First-principles data

DFT (LDA) gives Ge2SSe3 in P3m1, no. 156 a bulk modulus K of 41 GPa. DFT (PBEsol) gives antifluorite magnesium germanide in Fm-3m, no. 225 a bulk modulus K of 53 GPa. In the lab, it shows a bulk modulus of 54.6 GPa (Voigt average from measured stiffnesses). SevenNet-0 (machine-learned potential) gives Co4Fe2InPb in R-3m, no. 166 a bulk modulus K of 178 GPa. DFT (PBEsol) gives N2NbTi in Pmm2, no. 25 (same cell size and shape as TiWN2) a bulk modulus K of 352 GPa. Stillinger-Weber (force field) predicts that CdHg3Te4 in P-43m has a bulk modulus K of 42 GPa. PET-OMat-S+D3(BJ) (machine-learned potential) gives Cl2I2Nb in Immm, no. 71 a bulk modulus K of 17 GPa. MACE-MPA-0 (machine-learned potential) gives InGaAlP3 in Imm2 a bulk modulus K of 83 GPa. DFT (PBE) gives Heusler MnCo2Si in Fm-3m a bulk modulus K of 220 GPa. SevenNet-0 (machine-learned potential) gives YTaO4 in Cmmm a bulk modulus K of 164 GPa. PET-OMat-S (machine-learned potential) predicts that GaN8Sc7 in C2/m, no. 12 has a bulk modulus K of 194 GPa. MACE-MPA-0 (machine-learned potential) gives YInGa2O6 in P-3m1 a bulk modulus K of 162 GPa. PET-OMat-S (machine-learned potential) gives Al3Ga2N6Y in Cm, no. 8 a bulk modulus K of 160 GPa. PET-OMat-S (machine-learned potential) gives Au2La2MgSn in P3m1, no. 156 a bulk modulus K of 56 GPa. GFN1-xTB (tight binding) predicts that WZrSSe3 in P3m1 (remark: doubtful: it relaxed to a cell whose proportions differ from the given one's by over 8%) has a bulk modulus K of 51 GPa. DFT (PBE) gives cobalt aluminide in Pm-3m, no. 221 (same cell size and shape as RhAl) a bulk modulus K of 84 GPa. Measurements on unstrained CoAl (Pm-3m) find a bulk modulus of 162 GPa. SevenNet-0 (machine-learned potential) predicts that Ba6O2PtSn in P4/mmm, no. 123 has a bulk modulus K of 45 GPa. PET-OMat-S (machine-learned potential) gives WRuIr2O8 in Cmmm a bulk modulus K of 252 GPa. MACE-MPA-0 (machine-learned potential) predicts that CoFeMn in Fmm2, no. 42 has a bulk modulus K of 95 GPa. SevenNet-0 (machine-learned potential) predicts that Ag3Au2Cu3Sn4 in P2/m, no. 10 has a bulk modulus K of 61 GPa. CHGNet 0.3.0 (machine-learned potential) gives BaFe2O6Zr in R3, no. 146 a bulk modulus K of 110 GPa. PET-OMat-S (machine-learned potential) gives Co2NiRh in P4/mmm, no. 123 a bulk modulus K of 123 GPa. rigid-ion Morse (force field) gives MgNi2O3 in P-3m1, no. 164 a bulk modulus K of 185 GPa. MACE-MPA-0 (machine-learned potential) gives LaO6Ti2Y in P-3m1, no. 164 a bulk modulus K of 147 GPa. SevenNet-0 (machine-learned potential) gives BaO2Zr in R3m, no. 160 a bulk modulus K of 85 GPa. PET-OMat-S (machine-learned potential) predicts that Mn3Ni3Sn2 in P4mm, no. 99 has a bulk modulus K of 96 GPa. DFT (r2SCAN) predicts that beta-cobalt has a bulk modulus K of 210 GPa. In the lab, it shows a bulk modulus of 182 GPa (300 K). PET-OMat-S (machine-learned potential) predicts that AlCCrTa in P6_3mc, no. 186 has a bulk modulus K of 159 GPa. PET-MAD-S 1.6 (machine-learned potential) gives AgCsF2 in P4/mmm, no. 123 a bulk modulus K of 39 GPa. PET-OMat-S (machine-learned potential) gives HfNbO8TaV in Cmm2, no. 35 a bulk modulus K of 196 GPa. PET-OMat-S (machine-learned potential) gives zirconium carbide in Fm-3m, no. 225 (same cell size and shape as NbC) a bulk modulus K of 367 GPa. In the lab, unstrained ZrC (cubic, Fm-3m) shows a bulk modulus of 223 GPa (polycrystal, 293 K). PET-MAD-S 1.6 (machine-learned potential) gives GePb3 in P-4m2, no. 115 a bulk modulus K of 37 GPa. MACE-MPA-0+D3(BJ) (machine-learned potential) predicts that O6PbSrZr2 in Amm2, no. 38 has a bulk modulus K of 125 GPa.